{"compound": "InGa2N3 (indium gallium nitride)", "space_group": "Cm", "system": "uniaxial strain ε = -2% along [010]", "method": "HSE06@PBE", "calculated lowest direct band-gap energy E_dir [eV]": 1.702}
{"compound": "PbSnS2 (lead tin sulfide)", "system": "free-standing 2D crystal, in-plane strain: +0.75%, biaxial", "method": "HSE06@PBE", "calculated lowest direct band-gap energy E_dir [eV]": 2.006}
{"compound": "wurtzite SiC", "method": "PBEsol", "calculated lowest direct band-gap energy E_dir [eV]": 3.838, "experiment": "SiC (cubic, F-43m): smallest direct gap 6.0 eV (300 K)"}
{"compound": "ScY2AlN4 (scandium yttrium aluminum nitride)", "space_group": "P4mm", "system": "same cell size and shape as ScIn2AlN4", "method": "TPSS", "remark": "doubtful: the gap is so narrow that the bands may be crossed or inverted", "calculated lowest direct band-gap energy E_dir [eV]": 0.024}
{"compound": "In3GaTe2Se2", "system": "free-standing 2D crystal, +2% in-plane uniaxial strain perpendicular to the shortest lattice vector", "method": "PBE+D3", "calculated lowest direct band-gap energy E_dir [eV]": 1.252}
{"compound": "BiSbSe2Te", "space_group": "R3m", "system": "+1.5% (0001) biaxial strain", "method": "r2SCAN+D3(BJ)", "calculated lowest direct band-gap energy E_dir [eV]": 0.706, "experiment": "unstrained BiSbSe2Te (tetradymite solid solution, R-3m): band gap 0.3 eV (77 K, scanning tunneling spectroscopy)"}
{"compound": "rock-salt AgCl", "space_group": "Fm-3m", "system": "+3% uniaxial strain along [001]", "method": "PBE0@PBE", "calculated lowest direct band-gap energy E_dir [eV]": 4.916, "experiment": "unstrained AgCl (Fm-3m): smallest direct gap 5.15 eV"}
{"compound": "Sc2AlGaO6", "space_group": "Cm", "system": "at 4 GPa", "method": "PBEsol", "calculated lowest direct band-gap energy E_dir [eV]": 2.951}
{"compound": "Ga8Se7S", "space_group": "Pm", "method": "r2SCAN+D3(BJ)", "calculated lowest direct band-gap energy E_dir [eV]": 1.459}
{"compound": "CaZn2P2 (calcium zinc phosphide)", "space_group": "P-3m1", "system": "+3% biaxial (10-10) strain at constant perpendicular cell length", "method": "PBE0", "calculated lowest direct band-gap energy E_dir [eV]": 2.538}
{"compound": "NaLaO2 (sodium lanthanum oxide)", "space_group": "I41/amd", "method": "HSEsol", "calculated lowest direct band-gap energy E_dir [eV]": 4.448}
{"compound": "MgZnO2 (magnesium zinc oxide)", "space_group": "R3m", "system": "external pressure of 12 GPa", "method": "GW (G₀W₀@PBE)", "calculated lowest direct band-gap energy E_dir [eV]": 3.634, "experiment": "MgZnO2 (alloy, P63mc): band gap 4.5 eV (film)"}
{"compound": "Al2GaAs3 (aluminum gallium arsenide)", "space_group": "I-4m2", "method": "HSE06@PBE", "calculated lowest direct band-gap energy E_dir [eV]": 2.115}
{"compound": "Ge3Si2", "space_group": "R-3m", "method": "r2SCAN", "calculated lowest direct band-gap energy E_dir [eV]": 0.965}
{"compound": "MgZn5O6 (magnesium zinc oxide)", "space_group": "Cm", "method": "LDA+U", "calculated lowest direct band-gap energy E_dir [eV]": 1.333}
{"compound": "WSSe", "space_group": "P-3m1", "method": "GW (G₀W₀@PBE)", "calculated lowest direct band-gap energy E_dir [eV]": 2.174, "experiment": "WSSe (alloy, P63/mmc): optical gap 1.77 eV (1 layer, micro-photoluminescence peak)"}
{"compound": "HfZrTi2O8 (hafnium zirconium titanium oxide)", "space_group": "Pm", "system": "+2% biaxial (001) strain at constant perpendicular cell length", "method": "PBE", "calculated lowest direct band-gap energy E_dir [eV]": 2.143}
{"compound": "SrCaTi2O6 (strontium calcium titanium oxide)", "space_group": "I-42m", "method": "PBE0", "calculated lowest direct band-gap energy E_dir [eV]": 4.417}
{"compound": "CdZnSeTe", "space_group": "P3m1", "system": "same cell size and shape as MgZnSeTe", "method": "GW (G₀W₀@PBE)", "calculated lowest direct band-gap energy E_dir [eV]": 1.596}
{"compound": "Zn6S5Se", "space_group": "P3m1", "system": "+1.5% biaxial strain in the (0001) plane", "method": "HSE06@PBE", "calculated lowest direct band-gap energy E_dir [eV]": 2.720}
{"compound": "4H-Si", "method": "HSE06", "calculated lowest direct band-gap energy E_dir [eV]": 2.087, "experiment": "Si (phase not stated): smallest direct gap 3.4 eV (4.2 K, at the Γ point)"}
{"compound": "layered hexagonal AlN", "system": "uniaxial strain ε = -2.4% along [0001]", "method": "B3LYP", "calculated lowest direct band-gap energy E_dir [eV]": 5.372, "experiment": "AlN (F-43m): smallest direct gap 5.93 eV (film, spectroscopic ellipsometry)"}
{"compound": "NaLiLa2Hf4O12", "space_group": "P1", "method": "r2SCAN", "calculated lowest direct band-gap energy E_dir [eV]": 4.388}
{"compound": "HfSSe", "space_group": "P3m1", "system": "+1.5% strain along the [1-100] axis, no transverse cell relaxation", "method": "HSE06@PBE", "calculated lowest direct band-gap energy E_dir [eV]": 2.457}
{"compound": "BaGeSi3O9", "space_group": "P-6c2", "method": "HSEsol", "calculated lowest direct band-gap energy E_dir [eV]": 5.874}
{"compound": "Ca3AsSb", "space_group": "Pm-3m", "system": "on the lattice of Ca3AsBi", "method": "r2SCANh", "calculated lowest direct band-gap energy E_dir [eV]": 1.403}
{"compound": "B1 MgTe", "system": "+2% strain along the [111] axis, no transverse cell relaxation", "method": "LDA", "calculated lowest direct band-gap energy E_dir [eV]": 2.027, "experiment": "unstrained MgTe (F-43m): band gap 3.6 eV"}
{"compound": "rock-salt NaCl", "method": "PBE+SOC", "calculated lowest direct band-gap energy E_dir [eV]": 5.181, "experiment": "band gap 8.5 eV (NaCl type)"}
{"compound": "laurite (RuS2)", "system": "external pressure of 6 GPa", "method": "GW (G₀W₀@PBEsol)", "calculated lowest direct band-gap energy E_dir [eV]": 0.907, "experiment": "RuS2 (Pa-3) at ambient pressure: smallest direct gap 1.85 eV"}
{"compound": "GaB2As3", "space_group": "Imm2", "system": "+1% biaxial (001) strain at constant perpendicular cell length", "method": "HSE06@PBE", "calculated lowest direct band-gap energy E_dir [eV]": 1.548}
{"compound": "NaLiAsPN4", "space_group": "I-4", "system": "+1.5% uniaxial strain along [001], other dimensions held", "method": "LDA", "calculated lowest direct band-gap energy E_dir [eV]": 4.083}
{"compound": "Ga2AlB3N6", "space_group": "Amm2", "method": "PBE0@PBE", "calculated lowest direct band-gap energy E_dir [eV]": 4.931}